Computed values

## tetragonal NiSc5Mg4 (110) surface (space group P4/mmm), film thickness 9.0 Å
r2SCAN+rVV10 results
electronic density of states near the Fermi level (within about 0.2 eV): 1.034 states/eV per atom
spin polarization ratio near the Fermi energy: 19.45 %
maximum local spin moment: 0.487 μ_B

## rhombohedral SnPb2Mg2S5 (space group R3m), neutral sulfur-site vacancy (site 5 of 5), 30-atom cell, μi = μi(pure element)
DFT-HSE06 results
defect formation enthalpy ΔHf: 2.64 eV

## orthorhombic ordered W0.1875Mo0.8125 (space group Amm2), neutral antisite molybdenum on the tungsten sublattice (next to 7 Mo and 1 W), Mo-rich environment, 32 atoms per supercell
r2SCAN+SOC results
remark: doubtful: it includes the strain energy of another functional's geometry
defect formation enthalpy ΔHf: 0.01 eV

## monoclinic Ni2PtIrSi4 (space group Pm)
DFT-r2SCAN results
lattice constant a: 7.886 Å
unit-cell parameter b: 3.448 Å
lattice parameter c: 7.919 Å
lattice angle β of the conventional cell: 95.61 degrees

## Ti2Rh3, (001) film, about 8 Å thick, with Ir for the outermost Rh
DFT-PBEsol results
average nearest-neighbor distance: 2.557 Å
thickness between the outermost atoms: 5.673 Å
distance from a substituted site to the nearest host atom in the film: 2.515 Å

## hexagonal RhRu3 (space group P6_3/mmc), platinum on the ruthenium site, 1-in-18 replacement
DFT-r2SCAN results
electronic density of states near the Fermi level (within about 0.4 eV): 0.928 states/eV per atom

## TaW3Se7Te (space group P3m1), Mo substituting for W (site 1 of 3), 16.7% Mo
r2SCAN+D3(BJ) results
remark: doubtful
net spin magnetisation per cell: 1.674 μ_B

## tetragonal NiSr2H5 (space group I4mm), neutral hydrogen-site vacancy (site 2 of 2), 32-atom cell, μi = μi(pure element)
DFT-PBEsol results
defect formation enthalpy ΔHf: 0.63 eV

## cubic CoRh7 (space group Fm-3m), neutral cobalt-site vacancy, periodic cell with 32 atoms
DFT-r2SCAN results
remark: not the ground state
mean outward displacement of first-shell atoms from the defect site: -0.011 Å
greatest distance moved by any host atom: 0.011 Å

## V2O5 (space group Fdd2), neutral O vacancy (site 3 of 3), 28-atom cell
DFT-HSE06 results
remark: doubtful: it relaxed to a cell whose proportions differ from the given one's by over 8%
calculated largest energy gap near the Fermi level: 2.070 eV
calculated E_gap (HOMO-LUMO): 2.070 eV
net spin magnetisation per cell: 2 μ_B
maximum local spin moment: 0.791 μ_B
measured: undoped V2O5 (Pmmn): optical gap = 2.31 eV (powder, diffuse reflectance)

## orthorhombic SnAu3Mg2Sr3 (010) surface (space group Amm2), film thickness 6.7 Å
DFT-PBEsol results
surface energy: 0.82 J/m^2

## monoclinic Sn3Zn2Pb3S8 (space group Cm)
DFT (LDA) results
remark: doubtful: it includes the strain energy of another functional's geometry
ΔHf: -0.68 eV/atom

## MgZnHf2N4 (space group C2)
r2SCANh results
strong-absorption onset (α = 10 μm⁻¹): 4.507 eV
reflectivity at 589 nm: 17.22 %
real part of the complex refractive index at 589 nm: 2.419
extinction coefficient κ (λ = 589 nm): 0.000
real part of the complex refractive index at 193 nm: 2.793
extinction coefficient κ (λ = 193 nm): 1.541

## monoclinic NbVO4 (001) surface (space group P2/c), film thickness 10.0 Å
DFT-HSE06 results
magnetic moment: 0.33 μB/atom

## hexagonal ZrBe2 (10-11) surface (space group P6/mmm), film thickness 9.2 Å
PET-OMAD-S (machine-learned potential) results
remark: doubtful: the cells may differ in a second way, such as a distortion that only some of them made, so their differences needn't come from the stated change
surface energy: 1.63 J/m^2

## Li, slab model of the (0001) surface, ca. 15 Å thick
r2SCAN+SOC results
calculated E_gap: 0.00 eV

## monoclinic UCaBa2O6 (space group P2_1/c)
DFT (LDA) results
ΔHf: -3.45 eV/atom
measured: UCaBa2O6 (perovskite type): formation enthalpy = -3295.8 kJ/mol (298.15 K, solution calorimetry)

## RbPS3 (space group Immm), As substituting for P, 1 in 8
PBE0 results
calculated largest energy gap near the Fermi level: 3.366 eV
calculated E_gap (HOMO-LUMO): 3.366 eV

## tetragonal Cu5AgP (space group P4/mmm), neutral copper-site vacancy (12-fold site), periodic cell with 28 atoms
DFT-r2SCAN results
mean outward displacement of first-shell atoms from the defect site: -0.001 Å
greatest distance moved by any host atom: 0.077 Å

## tetragonal BiAu4Pd3 (space group I4/mmm), neutral palladium-site vacancy (next to 8 Au and 4 Bi), 32-atom cell, μi = μi(pure element)
DFT-PBEsol results
defect formation enthalpy ΔHf: 0.36 eV

## Nb2CrFe3 (space group P63/mmc), (10-10) surface, 12.5 Å film
DFT-PBEsol results
electronic density of states near the Fermi level (within about 0.2 eV): 1.460 states/eV per atom
spin polarization ratio near the Fermi energy: -11.65 %
maximum local spin moment: 1.883 μ_B

## rhombohedral Fe9Ti2Y (space group R-3m), neutral iron-site vacancy (6-fold site), periodic cell with 36 atoms
DFT-r2SCAN results
remark: doubtful
mean outward displacement of first-shell atoms from the defect site: -0.129 Å
greatest distance moved by any host atom: 0.159 Å

## tetragonal Mn4CrNb5 (110) surface (space group P4/mmm), film thickness 8.6 Å
DFT-HSE06 results
calculated E_gap: 0.00 eV

## tetragonal AlTiZrSc (100) surface (space group P4/nmm), film thickness 6.2 Å
DFT-PBEsol results
electronic density of states near the Fermi level (within about 0.2 eV): 1.541 states/eV per atom